DFT results

crystal	space group	case	theory	remark	result	experimental value
Ga6P4SbAs	Cm	on the lattice of In6P4SbAs	r2SCAN	-	lowest optical phonon at the zone centre (negative if imaginary) 74.50 cm⁻¹	-
Ti2CN	R-3m	-	PBE	-	density of states within about 0.2 eV of the Fermi level 0.339 states/eV per atom; mean Fermi velocity 5.894 10⁵ m/s	-
Sr2NbSnO6	P4/mmm	at 2 GPa	LAK	-	density of states within about 0.2 eV of the Fermi level 0.350 states/eV per atom	-
HfZrO4	P21/m	+1.6% biaxial strain in the (001) plane	PBEsol	-	volume 11.2 Å³ per atom	-
spinel ZnIn2O4	-	+2.4% uniaxial strain along [001], other dimensions held	PET-MAD-S 1.6 (machine-learned potential)	-	energy relative to the unstrained cell 4.737 meV/atom; uniaxial stress, positive in tension 4.946 GPa	-
VSSe	P-6m2	-	r2SCAN+rVV10	-	density of states within about 0.2 eV of the Fermi level 0.236 states/eV per atom; spin polarisation near the Fermi level -28.09 %; largest spin moment on one atom 1.030 μB	-
HfSi5N8	Pm	-	GFN1-xTB (tight binding)	-	hole mass (harmonic mean over directions) 2.447 m_e; shear modulus (Hill average) 54.59 GPa; Young's modulus (Hill average) 147.3 GPa; Poisson's ratio (Hill average) 0.349; longitudinal speed of sound in a polycrystal 7.450 km/s	-
6H-SiC	P63mc	at 12 GPa, started as P63mc (form 2)	AM05	-	enthalpy relative to the P63mc (form 1) structure -0.240 meV/atom	-
Ge3Sn3N8	P-6	-	SevenNet-0 (machine-learned potential)	-	lowest optical phonon at the zone centre (negative if imaginary) -61.90 cm⁻¹	-
MgGeN2	R3m	-	PBEsol	-	elastic constant C33 304.7 GPa; elastic constant C44 51.96 GPa	-
Ba3ZrSn2O9	P4/mmm	-	PBEsol	-	volume 14.2 Å³ per atom	-
baddeleyite-type TiO2	-	-	PBE	doubtful: it includes the strain energy of another functional's geometry	formation energy -3.08 eV per atom	TiO2 (phase not stated): formation enthalpy -944.7 kJ/mol (298 K)
BaGa2As2	P21/c	+2.4% biaxial strain in the (001) plane, other dimensions held	GLLB-SC	-	computed band gap 1.88 eV	-
ZnTa2O6	P42/mnm	-	SevenNet-l3i5 (machine-learned potential)	-	formation energy -2.52 eV per atom	-
PbSi7C8	P3m1	at 10 GPa	GFN1-xTB (tight binding)	without LO-TO splitting	highest zone-center phonon 939 cm⁻¹	-
W3AlC2	P63/mmc	-	r2SCAN+rVV10	doubtful: it includes the strain energy of another functional's geometry	formation energy 0.14 eV per atom	-
ilmenite-type KSbO3	-	-	LDA	-	volume 15.1 Å³ per atom	volume 15.11 Å³/atom (diffraction)
ZrNbTi2O8	C222	+2.4% biaxial strain in the (010) plane	PBE	doubtful	spin polarisation near the Fermi level 22.07 %; largest spin moment on one atom 0.127 μB	-
Fe2Co3Pt3	P-4m2	-	RPBE	-	formation energy -0.16 eV per atom	-
Hf3ZrO8	P1	-	mBJ	-	computed band gap 5.17 eV	-
YScAlN3	P3m1	-	r2SCAN	-	electron effective mass 0.32 electron masses	-
Hf2ZrSnS8	-	two-dimensional crystal, on the lattice of Hf2TiSnS8	LDA	-	electron affinity 5.77 eV	-
RuPdNi2Si2Ge2	Pm	-	PBEsol	-	computed band gap 0.00 eV	-
BaCd2P2	P-3m1	-1.6% biaxial strain in the (0001) plane	PBE	-	energy relative to the unstrained cell 4.840 meV/atom; mean in-plane stress, positive in tension -1.891 GPa	-
CaCd3Zn2O6	P3m1	-	PBE	-	density 5.347 g/cm³; mean distance to the nearest neighbour 2.116 Å; lattice constant a 3.552 Å; lattice constant c 34.34 Å; mean distance from the Ca site to its 4 nearest neighbours 2.214 Å	-
trigonal Te	P3121	-0.75% uniaxial strain along [11-20]	PET-OMAD-S (machine-learned potential)	-	lowest optical phonon at the zone centre (negative if imaginary) 75.09 cm⁻¹	-
In8NAs4Sb3	P3m1	-	LDA	-	volume 28.2 Å³ per atom	-
GeScSbTe4	I-4m2	-	LDA	-	volume 29.3 Å³ per atom	-
PtP2	Pa-3	on the lattice of PtAs2	PBE	-	bulk modulus 67 GPa	-
ordered Sc0.75Al0.25N	Pmmm	+0.75% biaxial strain in the (100) plane	MACE-MPA-0 (machine-learned potential)	without LO-TO splitting	highest zone-center phonon 641 cm⁻¹	-
ordered Si0.25Ge1.75Mo	Pm	+3% biaxial strain in the (001) plane	PET-OMAD-S (machine-learned potential)	-	volume 15.9 Å³ per atom	-
CsMnI3	P63/mmc	-3.6% biaxial strain in the (0001) plane, other dimensions held	r2SCAN	-	magnetic moment 0.00 μB per atom	-